Simulation summary

We ran MS-B86bl on Rb₂LaReN₄ [I-4] and found that its theoretical smallest direct gap is 2.287 eV.

We ran r²SCAN on W₅MoN₆ [P3m1] (-1% (0001) biaxial strain) and found that its relative change in the (0001) interplanar spacing is 0.691 %.

When KReBr₆ [R-3] is calculated with GGA-PBEsol, the N(E) within ~0.2 eV of EF is 0.530 states/eV per atom, the spin polarization around the Fermi energy is 99.75 % and the max. atomic spin moment ms is 1.446 Bohr magnetons.

We ran r2SCAN+rVV10 on HfZrSnTe₆ [P3m1] (+0.8% (11-20) biaxial strain) and found that its N(E) within ~0.2 eV of EF is 0.207 states/eV per atom, its strain energy per atom is 0.608 meV atom⁻¹ and its half-trace of the in-plane stress tensor (compression negative) is 0.435 GPa.

When Ni0.5Mn0.5Al (alloy, Pm-3m) is measured, the saturation moment per atom is 0.385 μB (4 K, vibrating sample magnetometry). We ran SCAN on MnNiAl₂ [P4/mmm] and found that its magnetic moment is 0.72 Bohr magnetons per atom.

We ran r²SCAN on ordered In₀.₅Al₀.₅S [Cm] and found that its avg. NN distance at the S site (2 neighbors) is 2.261 Å.

When HgInTeI [P3m1] (+1.6% biaxial strain in the (0001) plane, other dimensions held) is calculated with SCAN, the electron effective mass is 0.14 m0.

We ran SCAN on Li3AgLu4S8 [P-3m1] and found that its theoretical bandgap is 1.85 eV.

We ran GGA-PBEsol on KAgHgS₂ [C2/m] (remark: doubtful) and found that its mh* (harmonic average over directions) is 0.209 m0.

When C₃₆H₃₀N₄ [P-1] (P = 2 GPa) is calculated with PET-MAD-S 1.6+D3(BJ) (machine-learned potential) (remark: without LO-TO splitting), the highest phonon wavenumber at q = 0 (without LO–TO splitting) is 3276 1/cm.

We ran PBEsol+DMFT on Fe4Ir [I4/m] (+2.4% biaxial strain in the (100) plane) and found that its largest local d moment surviving at long times in the paramagnet is 2.084 Bohr magnetons and its maximum instantaneous local moment of a d shell is 2.506 Bohr magnetons.

Experimentally, AgAlS2 (chalcopyrite, I-42d) at ambient pressure has a band gap of 3.13 eV. We ran OFR2 on chalcopyrite silver aluminum disulfide [I-42d] (P = 1 GPa) and found that its theoretical bandgap is 2.11 eV.

We ran r²SCAN on BeZn3SSe3 [Cm] and found that its D_calc is 4.802 g/cm³, its ⟨dNN⟩ is 2.296 Å, its lattice parameter a is 12.83 Å, its length of lattice vector b is 3.869 Å, its unit-cell parameter c is 6.700 Å and its β (conventional cell) is 99.63 °.

When ScGe₂SbTe₅ [P3m1] is calculated with optPBE-vdW, the E_f is -0.41 eV atom⁻¹.

When Si3CGe2 [P-4m2] is calculated with HSE (remark: doubtful: it includes the strain energy of another functional's geometry), the E_f is 0.31 eV atom⁻¹.

We ran BEEF-vdW on CuIn₃As₂S₂ [P-4m2] and found that its bulk elastic modulus is 51 GPa.

We ran BEEF-vdW on AuCuIn₂Sn₄ [P3m1] and found that its mean atomic volume is 26.7 Å³/atom.

We ran GGA-PBEsol on BaCaMnCoO₅ [I4/mmm] (+2% strain applied along the [001] axis) and found that its magnetic moment is 0.51 Bohr magnetons per atom.

We ran EAM (force field) on Fe₂NiPt [P4/mmm] and found that its G_Hill is 41.86 GPa, its isotropic Young's modulus in the Voigt–Reuss–Hill (VRH) scheme is 116.2 GPa, its c11 is 184.0 GPa, its c12 is 168.5 GPa, its c13 is 161.1 GPa and its c33 is 212.9 GPa.

We ran r2SCAN+rVV10 on W₂CoPt₂Ni [P4mm] (using the Fe₂CoPt₂Ni cell parameters) and found that its magnetic moment is 0.38 Bohr magnetons per atom.

We ran HSE on Ta₂Ru [C2/m] and found that its theoretical bandgap is 0.00 eV.

We ran GGA-PBEsol on YPt5As [P4/mmm] and found that its bulk elastic modulus is 201 GPa.

When TiRh₄ZnCdAl [P4mm] is calculated with r²SCAN, the mean atomic volume is 14.3 Å³/atom.

When BaCa₃Pt₆Cu₂ [R3m] is calculated with HSE, the theoretical bandgap is 0.00 eV.